DFT-HSE06 gives ZnAlBO4 (space group #82) (at 4 gigapascals) a computed direct band gap of 6.449 eV. DFT-PBEsol gives delafossite silver aluminium oxide (space group #166) (-1.5% isotropic strain within the (10-10) plane) a computed direct band gap of 2.721 eV. AK13 predicts that CdAlSbS (space group #160) has a computed direct band gap of 1.650 eV. MVS gives Pb2Cd2Se3Te (space group #6) a computed direct band gap of 1.853 eV. TASK predicts that In2GaAlP4 (space group #121) has a computed direct band gap of 2.676 eV. LDA (VWN) gives GeInSbSe (space group #156) (cell parameters taken from GeGaSbSe) (remark: doubtful: the gap is so narrow that the bands may be crossed or inverted) a computed direct band gap of 0.250 eV. DFT-HSE06 gives magnesium hafnate (MgHfO3) (space group #148) a computed direct band gap of 6.763 eV. r²SCAN0 predicts that MgSe (space group P42/mnm) has a computed direct band gap of 4.667 eV. In experiments on MgSe (zincblende, F-43m), the band gap is 4.0 eV. TASK gives Sn2GeSTe2 (space group #156) (at 8 gigapascals) (remark: doubtful: the gap is so narrow that the bands may be crossed or inverted) a computed direct band gap of 0.120 eV. DFT-HSE06 predicts that tin(II) selenide (SnSe) (space group #42) (remark: doubtful) has a computed direct band gap of 1.092 eV. In experiments on SnSe (orthorhombic layered, Pnma), the smallest direct gap is 1.06 eV (single crystal, 300 K, spectroscopic ellipsometry). HSE12 predicts that PtSn3S7Se (space group #160) has a computed direct band gap of 1.918 eV. DFT-PBEsol gives SnSi2 (space group #141) (-2.25% (001) biaxial strain, out-of-plane dimension fixed) (remark: doubtful: the gap is so narrow that the bands may be crossed or inverted) a computed direct band gap of 0.076 eV.